Calculated properties

crystal & symmetry & case & theory & remark & result & lab value \\
\hline
ordered In₀.₈₇₅Ga₀.₁₂₅ & Cmmm, no. 65 & -0.75% uniaxial strain parallel to [100] & GGA-PBE & - & density of states within about 0.2 eV of the Fermi energy 0.454 states/eV per atom; uniaxial tensile stress (negative in compression) -0.434 GPa & - \\
BaAg₂SnS₄ (barium silver tin sulfide) & I222, no. 23 & +0.5% (001) biaxial strain & PBE0@PBE & - & calculated band-gap energy 2.07 eV & unstrained BaAg2SnS4 (orthorhombic, I222): band gap 1.77 eV (single crystal) \\
GaAlNP & R3m & on the lattice of GaAlNAs & GGA-PBE & - & average nearest-neighbor distance 2.092 Å; mean P-site bond distance (CN = 4) 2.355 Å & - \\
W-Ta compound W₇Ta & P4̄m2, no. 115 & - & rVV10 & - & cell volume per atom 17.0 A^3/atom & - \\
Ga3AlN4 & Cmmm & - & r²SCAN & without LO-TO splitting & maximum zone-center phonon frequency (no LO-TO splitting) 698 1/cm & - \\
InGa2N3 & Cm & +2% biaxial strain in the (100) plane, other dimensions held & GGA-PBE & - & average nearest-neighbor distance 2.020 Å; distance from gallium to the closest atom in its first coordination shell 1.966 Å; longest Ga–neighbour distance in the first coordination sphere 2.077 Å & - \\
ordered W₀.₅Mo₀.₅S₂ & - & two-dimensional crystal, lattice fixed to that of WMoSe₄ & GGA-PBEsol & - & ionisation energy 5.67 eV & - \\
ordered Ta₀.₂₅Nb₀.₇₅N & P6̄m2, no. 187 & - & MACE-MPA-0 (machine-learned potential) & - & cell volume per atom 10.9 A^3/atom & - \\
La-Cu-Sn compound LaCu₃Sn₂ & P6/mmm, no. 191 & - & GGA-PBE & - & density of states within about 0.2 eV of the Fermi energy 0.505 states/eV per atom & - \\
Cd₄Hg₂SSe₅ & P3m1, no. 156 & - & Stillinger-Weber (force field) & - & bulk elastic modulus 54 GPa & - \\
Co₄NiSi₁₀ (cobalt nickel silicide) & Immm, no. 71 & under 8 GPa & LDA (VWN) & - & density of states within about 0.4 eV of the Fermi energy 0.276 states/eV per atom & - \\
GaAl₂N₃ (gallium aluminum nitride) & P3m1, no. 156 & strained +3% in shear between [112̄0] and [11̄00] & PET-OMat-S+D3(BJ) (machine-learned potential) & - & elastic strain energy 4.186 meV/atom; shear component of the stress tensor 4.102 GPa & - \\
CrMoN2 & P-3m1 & at 2 GPa & MACE-MPA-0 (machine-learned potential) & - & cell volume per atom 9.2 A^3/atom & - \\
Fe-Pt-Ni compound Fe₆PtNi & P4/mmm, no. 123 & +1% (001) biaxial strain & optB88-vdW & - & density of states within about 0.2 eV of the Fermi energy 0.980 states/eV per atom; spin polarization around the Fermi energy -62.43 %; largest local spin magnetic moment μ_spin 2.673 Bohr magnetons & - \\
ordered IrGe₀.₄Si₀.₆ & P4/mmm, no. 123 & - & GGA-PBEsol & without LO-TO splitting & maximum zone-center phonon frequency (no LO-TO splitting) 430 1/cm & - \\
AgYS₂ (silver yttrium sulfide) & R3̄m, no. 166 & - & HSE06@PBE & - & calculated band-gap energy 3.25 eV & - \\
Cr3Si-type Nb₃Si & - & under 4 GPa & PET-OMAD-S (machine-learned potential) & - & cell volume per atom 15.8 A^3/atom & Nb3Si (Pm-3m) at ambient pressure: volume 18.79 Å³/atom (diffraction) \\
ordered Mg₀.₅Zn₀.₅Se & Cm, no. 8 & - & GLLB-SC & - & calculated band-gap energy 3.31 eV & - \\
zinc metasilicate (ZnSiO₃) & Ibam, no. 72 & Ibam starting geometry & GGA-PBE & - & bulk elastic modulus 124 GPa & ZnSiO3 (ilmenite): bulk modulus 216 GPa (K' assumed 4, static compression XRD) \\
Ti-Mo-Co-Al compound TiMoCoAl₅ & P4/mmm, no. 123 & +1.5% uniaxial strain parallel to [100] & LDA & - & density of states within about 0.2 eV of the Fermi energy 0.719 states/eV per atom; elastic strain energy 0.559 meV/atom; uniaxial tensile stress (negative in compression) 0.954 GPa & - \\
CoRhAl4 & R-3m & - & PET-OMat-S (machine-learned potential) & - & elastic constant C44 31.52 GPa; Hill-averaged Poisson ratio 0.368; longitudinal acoustic velocity (polycrystalline average) 5.901 km s⁻¹; speed of sound (shear waves, polycrystal) 2.696 km s⁻¹; elastic Debye temperature θD 359.0 K & - \\
Janus SnSSe & - & - & PET-OMat-S+D3(BJ) (machine-learned potential) & - & ΔHf -0.45 eV per atom & - \\
ordered Zr₀.₂₅Hf₀.₇₅O₂ & C222, no. 21 & - & MACE-MPA-0 (machine-learned potential) & without LO-TO splitting & maximum zone-center phonon frequency (no LO-TO splitting) 702 1/cm & - \\
Li₂HfWO₆ (lithium hafnium tungsten oxide) & R3, no. 146 & strained +3% in shear between [0001] and [11̄00] & GGA-PBE & - & elastic strain energy 2.628 meV/atom; shear component of the stress tensor 2.546 GPa & - \\
ordered In₀.₅Ga₀.₅Se & P6₃mc, no. 186 & -0.5% (0001) biaxial strain & PBE+D3(BJ) & - & elastic strain energy 0.470 meV/atom; mean in-plane stress σ∥ (positive = tensile) -0.468 GPa & - \\
galena (lead sulfide) & Fm3̄m, no. 225 & +1% biaxial strain parallel to (001), zero out-of-plane strain & GGA-PBE & - & average nearest-neighbor distance 3.004 Å; distance from sulfur to the closest atom in its first coordination shell 3.004 Å; longest S–neighbour distance in the first coordination sphere 3.034 Å & - \\
stannite Cu2ZnGeSe4 & I-42m & at 6 GPa & GGA-PBE & - & cell volume per atom 20.8 A^3/atom & Cu2ZnGeSe4 (I-42m) at ambient pressure: volume 21.73 Å³/atom (diffraction) \\
Sr₄MgZr₃O₁₀ (strontium magnesium zirconium oxide) & I4̄m2, no. 119 & - & CHGNet 0.3.0 (machine-learned potential) & without LO-TO splitting & maximum zone-center phonon frequency (no LO-TO splitting) 714 1/cm & - \\
WTiO4 & Pmmm & - & vdW-DF2 & - & density of states within about 0.4 eV of the Fermi energy 0.544 states/eV per atom & - \\
Ni2MnGa & Fm-3m & +1.5% uniaxial strain along [111], other dimensions held & GGA-PBE & - & total magnetic moment per atom 1.02 μB per atom & unstrained Ni2MnGa (L21, Fm-3m): saturation moment per atom 1.04 μB (spontaneous magnetisation at 4.2 or 5 K) \\
Li₂BiSbO₆ & P4/m, no. 83 & under 3 GPa & GGA-PBE & - & cell volume per atom 12.1 A^3/atom & - \\
Ca₂ZrTiO₆ (calcium zirconium titanium oxide) & P4mm, no. 99 & - & GGA-PBEsol & - & calculated smallest direct gap 3.032 eV & - \\